DFT results

When Ga4AsSb3 in Amm2 (Amm2 order with 42% unlike pairs) is calculated with GGA-PBE, the heat of formation is -0.18 eV/atom.

We ran rigid-ion Morse (force field) on BaSrTiSnO6 in P42/mmc (remark: doubtful: the cells may differ in a second way, such as a distortion that only some of them made, so their differences needn't come from the stated change) and found that its ΔE relative to the I-4 configuration is -2.436 meV atom⁻¹.

When LaPdGa6 in P4/mmm is calculated with r²SCAN, the N(E) within ~0.2 eV of EF is 0.291 states/eV per atom.

When Na6ZnSn2 in C2/m (-2.4% biaxial strain in the (010) plane, other dimensions held) is calculated with GGA-PBEsol, the N(E) within ~0.2 eV of EF is 0.096 states/eV per atom.

When Be2Zn3S4Se in R3m (+0.8% uniaxial strain along [11-20]) is calculated with r²SCAN, the direction-averaged hole mass mh (harmonic mean) is 0.513 mₑ.

We ran PET-MAD-S 1.6 (machine-learned potential) on PtNiGe2 in Pmc21 (under biaxial strain of +1.2% in the (001) plane) and found that its E_strained − E_unstrained is 1.570 meV atom⁻¹ and its half-trace of the in-plane stress tensor (compression negative) is 1.341 GPa.

We ran HSE06@PBE on orthorhombic mercuric oxide (+2.25% shear, axes [001] and [100]) and found that its computed band-gap energy is 2.18 eV. In experiments on unstrained HgO (Pnma), the band gap is 2.2 eV.

We ran GGA-PBEsol on nickel in Im-3m and found that its N(E) within ~0.2 eV of EF is 1.810 states/eV per atom, its mean magnitude of the group velocity on the Fermi surface is 2.458 10⁵ m/s, its spin polarisation near the Fermi level is -67.96 % and its largest on-site spin moment is 0.581 μ_B. When Ni (Fm-3m) is measured, the ordered moment is 0.6 μB (for Ni, reduced to saturation at 0 K).

When GaAlPSb in R3m (-1.5% biaxial strain in the (10-10) plane) is calculated with GGA-PBEsol, the computed band-gap energy is 0.20 eV.

When a nanosheet of ordered HfTe0.5Se0.5S (both in-plane lattice constants changed by +1%) is calculated with DFT-LDA, the direction-averaged hole mass mh (harmonic mean) is 0.206 mₑ.

We ran PET-OMat-S (machine-learned potential) on TiNbMo2 in C2/m (+3% shear strain between [001] and [010]) (remark: without LO-TO splitting) and found that its maximum zone-center phonon frequency (no LO-TO splitting) is 247 cm-1.

We ran r²SCAN+rVV10 on Sn9Si3O16 in C222 (-3% biaxial strain in the (001) plane) (remark: doubtful) and found that its effective mass of electrons is 0.46 mₑ.

When LiAgTe in P4/nmm is calculated with HSE06+D3(BJ), the computed band-gap energy is 0.00 eV.

When ordered Sc1.5Al0.5BN3 in Amm2 is calculated with vdW-DF (remark: doubtful: it includes the strain energy of another functional's geometry), the heat of formation is -0.99 eV/atom.

When calcium hafnium sulfide in P3m1 is calculated with PET-MAD-S 1.6 (machine-learned potential) (remark: doubtful: it relaxed to a cell whose proportions differ from the given one's by over 8%), the V/N is 22.0 A^3/atom.

When hexagonal lanthanum bromide in P63/m (under biaxial strain of +1.2% in the (0001) plane) is calculated with GGA-PBEsol, the (0001) out-of-plane strain is -1.146 %.

When alpha-cristobalite silica in P41212 (-1.2% [100] uniaxial strain) is calculated with BKS (force field), the V/N is 13.0 A^3/atom. Measurements on unstrained SiO2 (P41212) find a volume of 14.36 Å³/atom (301 K, diffraction).

We ran GGA-PBE on rutile-type zirconia and found that its computed band-gap energy is 3.47 eV. Experimentally, ZrO2 (phase not stated) has a band gap of 5.8 eV (indirect).

When nickel dioxide in Cmcm is calculated with r²SCAN+rVV10, the V/N is 8.8 A^3/atom.

When hcp Hf in P63/mmc (-1.5% biaxial strain in the (10-10) plane) is calculated with DFT-LDA, the N(E) within ~0.2 eV of EF is 0.816 states/eV per atom and the mean magnitude of the group velocity on the Fermi surface is 3.843 10⁵ m/s.

When Zr2NbCN2 in Imm2 is calculated with LAK, the V/N is 12.2 A^3/atom.

When Hf2Ti7 in Amm2 is calculated with WC, the N(E) within ~0.2 eV of EF is 0.918 states/eV per atom.

We ran r²SCAN on SiCO4 in P21 (under biaxial strain of +0.8% in the (010) plane) and found that its computed lowest direct band-gap energy E_dir is 7.288 eV.

When ordered Zr0.4Ti0.6N in R-3m (-1% [1-100] uniaxial strain) is calculated with PET-OMat-S (machine-learned potential), the V/N is 10.6 A^3/atom.

When BaCdSi2 in Amm2 is calculated with GGA-PBEsol, the heat of formation is -0.11 eV/atom.

We ran PET-OMAD-S (machine-learned potential) on NiAl in R-3m (started as C2/m) and found that its K0 is 137 GPa. When NiAl (Pm-3m) is measured, the bulk modulus is 158 GPa.

We ran Stillinger-Weber (force field) on Cd6S3Se2Te in Cm and found that its V/N is 27.2 A^3/atom.

We ran GLLB-SC on AlB2N3 in Cmcm and found that its effective mass of electrons is 0.55 mₑ.

We ran GGA-PBEsol on NaMgHBr2 in Pmmm and found that its heat of formation is -1.14 eV/atom.

We ran r²SCAN on ordered In0.5Sc0.5N in P3m1 and found that its direction-averaged hole mass mh (harmonic mean) is 0.555 mₑ, its G_VRH is 47.43 GPa, its Hill-averaged Young's modulus is 127.5 GPa, its elastic tensor component C11 is 230.8 GPa and its elastic tensor component C12 is 128.2 GPa.

We ran r²SCAN on rock-salt InN in Fm-3m (+1.5% uniaxial strain along [001], other dimensions held) and found that its wavenumber of the lowest-lying optical phonon at the Brillouin zone centre (negative if imaginary) is 228.3 cm-1.

When SnReSe4 in P-6m2 ((0001) plane strained biaxially by +1.6%, remaining dimensions unchanged) is calculated with GGA-PBE, the N(E) within ~0.2 eV of EF is 0.493 states/eV per atom.